DFT results

hcp Rh (P63/mmc), -0.5% uniaxial strain along [0001] by DFT (PBE) -> volume 14.1 Å³/atom; vs experiment: unstrained Rh (Fm-3m): volume 13.75 Å³/atom (diffraction)
monoclinic WO3 (P2_1/c), (001) in-plane biaxial strain of +1% by DFT (PBEsol) (remark: doubtful) -> mean electron mass 0.36 m_e; vs experiment: unstrained WO3 (P21/c): electron mass 0.9 m_e (298 K, approximate value)